DFT results

Crystal	Space group	System	lab value	Functional	Remark	Result
LiI	P63mc	-2.25% biaxial strain in the (0001) plane	unstrained LiI (Fm-3m): refractive index 1.955 (at 589.3 nm); unstrained LiI (phase not stated): electronic permittivity 3.8 (4 K)	DFT-PBEsol	-	minimum optical phonon frequency ω_min at the Γ point (imaginary modes negative) 26.19 cm-1; ⟨ε_∞⟩ 3.333; n_∞ (orientational average) 1.825; birefringence Δn (n_e − n_o) 0.000
L10 FePt	P4/mmm	-	ordered moment 2.8 μB (for Fe, by neutron diffraction, on a bulk sample)	r2SCAN+rVV10	-	density of electronic states g(E) within roughly 0.2 eV on either side of the Fermi level 0.608 states/eV per atom; Fermi-surface average of v_F 5.512 10⁵ m/s; spin polarisation in the vicinity of the Fermi level -54.81 %; maximum local spin moment 3.249 μB
O4SiTi	C2	-	-	PW91	-	directionally averaged hole effective mass (harmonic mean) 1.576 m0
Hf3MoN4	Imm2	-	-	DFT-PBE	-	density of electronic states g(E) within roughly 0.2 eV on either side of the Fermi level 0.355 states/eV per atom
Al3GaIn2P6	Cm	uniaxial [010] strain of +2%, laterally clamped	-	DFT-PBEsol	-	energy difference ΔE with respect to the unstrained lattice 3.684 meV atom⁻¹; uniaxial stress (tension positive) 2.706 GPa
VSiC2	P63mc	-1.5% uniaxial strain along [1-100]	-	MACE-MPA-0 (machine-learned potential)	-	V/N 11.0 Å³/atom
CoEuGe2	Immm	-	-	PBE+U	-	a-axis lattice constant 4.338 Å; length of lattice vector b 8.829 Å; c 16.28 Å
Rb5Hg3	P3m1	on the lattice of Rb5Ag3	-	DFT-PBE	-	density of electronic states g(E) within roughly 0.2 eV on either side of the Fermi level 0.614 states/eV per atom
GeSi5N8	Pm	+1.5% uniaxial strain along [010]	-	PET-OMAD-S (machine-learned potential)	-	energy difference ΔE with respect to the unstrained lattice 3.093 meV atom⁻¹; uniaxial stress (tension positive) 6.196 GPa
PbSi5	P3m1	-	-	DFT-r2SCAN	-	C33 164.3 GPa; C44 43.79 GPa; Poisson's ratio from the Hill-averaged bulk and shear moduli 0.246; aggregate compressional wave velocity V_P 5.708 km s⁻¹; shear sound speed (polycrystalline) 3.315 km s⁻¹; Θ_D (elastic) 385.7 K
1T-GeSe2	P-3m1	on the lattice of SnSe2	-	DFT (LDA)	-	Fermi-surface average of v_F 3.208 10⁵ m/s
AuF4Ni	Cmmm	-	-	PBE+U	-	formation enthalpy -1.62 eV atom⁻¹
In2GaSb3	P3m1	-	-	DFT-PBE	-	shear modulus (VRH average) 20.32 GPa; Hill Young's modulus E_H 51.83 GPa; C11 68.21 GPa; C12 25.30 GPa; C13 21.41 GPa; C33 73.64 GPa
CoNiSi4	R-3m	-	-	DFT-PBEsol	-	V/N 12.6 Å³/atom
PbTe2Zn	P-4m2	-	-	DFT-PBEsol	-	V/N 35.8 Å³/atom
L12 LuAl3	Pm-3m	-	-	DFT-PBEsol	doubtful	Fermi-surface average of v_F 7.076 10⁵ m/s
AgAuF4	I4/mcm	-	volume 15.12 Å³/atom (diffraction)	vdW-DF-cx	-	V/N 14.8 Å³/atom
Au4Cu5Sn3	P3m1	-	-	DFT-PBE	-	formation enthalpy 0.05 eV atom⁻¹
FHfN	F-43m	-	-	PET-MAD-S 1.6 (machine-learned potential)	-	bulk modulus B_0 228 GPa
SiGe	P-3m1	-	-	DFT-PBE	-	C44 43.37 GPa; Poisson's ratio from the Hill-averaged bulk and shear moduli 0.206; calculated Vickers hardness (empirical relation) 8.141 GPa; aggregate compressional wave velocity V_P 6.185 km s⁻¹; shear sound speed (polycrystalline) 3.762 km s⁻¹; Θ_D (elastic) 441.9 K
ordered GeSSe0.5Te0.5	P3m1	-	-	r2SCAN+rVV10	doubtful: it includes the strain energy of another functional's geometry	formation enthalpy -0.14 eV atom⁻¹
NaPd10Y	P6/mmm	uniaxial [0001] strain of +1.6%, laterally clamped	-	DFT-PBE	-	density of electronic states g(E) within roughly 0.4 eV on either side of the Fermi level 0.828 states/eV per atom
C2N3Ti5	R-3m	-	-	MACE-MPA-0 (machine-learned potential)	-	minimum optical phonon frequency ω_min at the Γ point (imaginary modes negative) 132.0 cm-1
W2Se3S	-	sheet, -2% biaxial strain in its plane	-	GFN1-xTB (tight binding)	-	minimum optical phonon frequency ω_min at the Γ point (imaginary modes negative) 95.49 cm-1